Calculated properties

- TaNbP2 in Pc, (010) surface, 9.4 Å film: DFT-LDA work function 4.06 eV
- FePd5, (010) film, about 11 Å thick, with Pt for the outermost Pd: DFT (PBEsol) (remark: doubtful) density of states within about 0.2 eV of the Fermi level 0.960 states/eV per atom
- kotulskite (PdTe) in P63/mmc, P substituting for Te, 1 in 16: DFT (r2SCAN) substitution energy 0.56 eV
- NbMo2RuN4 in P3m1, neutral V_Ru center, 32-atom host supercell, chemical potentials taken from the elemental phases: optB88-vdW (remark: doubtful: it includes the strain energy of another functional's geometry) defect formation energy -2.26 eV
- K4As3PH4 in P1: DFT (PBEsol) (remark: doubtful) hole mass (harmonic mean over directions) 1.642 m_e
- Al4SeS3Cl4 in P3m1: HSE06+D3 calculated band gap 4.89 eV
- MnFe2Ni3 in P4/mmm, (101) face, d_slab = 4.8 Å: DFT-LDA net moment 1.80 μB/atom
- SrMgAu2Ge2 in P-3m1, (11-20) face, d_slab = 8.9 Å: DFT (r2SCAN) work function 3.87 eV
- TaNb2 in I4/mmm, (001) face, d_slab = 14.8 Å: hybrid DFT (HSE06) (remark: doubtful: it includes the strain energy of another functional's geometry) surface energy 2.41 J/m2
- In3N2P in Imm2: DFT (r2SCAN) volume 18.5 Å³/atom
- BaNiO3 (barium nickelate) in P6_3mc, Ga_Ni center, 1 in every 6 substituted: hybrid DFT (HSE06) calculated widest gap near the Fermi level 3.124 eV, calculated gap between filled and empty levels 0.000 eV
- 1T-niobium ditelluride: r2SCAN+D3(BJ) lattice constant a 3.685 Å, lattice constant c 6.849 Å, density 7.176 g/cm³, mean distance to the nearest neighbour 2.796 Å, mean distance from Te to its 3 nearest neighbours 2.796 Å; vs expt.: NbTe2 (P-3m1): a = 3.66 Å (nanostructure); NbTe2 (hexagonal): density 7.6 g/cm³ (298 K)
- HfPd2Ag in P4/mmm, (110) face, d_slab = 12.0 Å: HSE12s (remark: doubtful: it includes the strain energy of another functional's geometry) surface energy 1.44 J/m2
- CuInCl4 in I-4: PET-OMAD-S (machine-learned potential) (remark: doubtful: it relaxed to a cell whose proportions differ from the given one's by over 8%) elastic constant C44 7.94 GPa, Poisson's ratio (Hill average) 0.131
- In4SnTe5 in I4/mmm: DFT (r2SCAN) lattice constant a 4.435 Å, lattice constant c 31.22 Å, density 6.577 g/cm³, mean distance to the nearest neighbour 3.116 Å, shortest distance between two atoms 3.109 Å
- Y3Ir in Pnma, (100) surface, 10.7 Å film: DFT-LDA work function 2.58 eV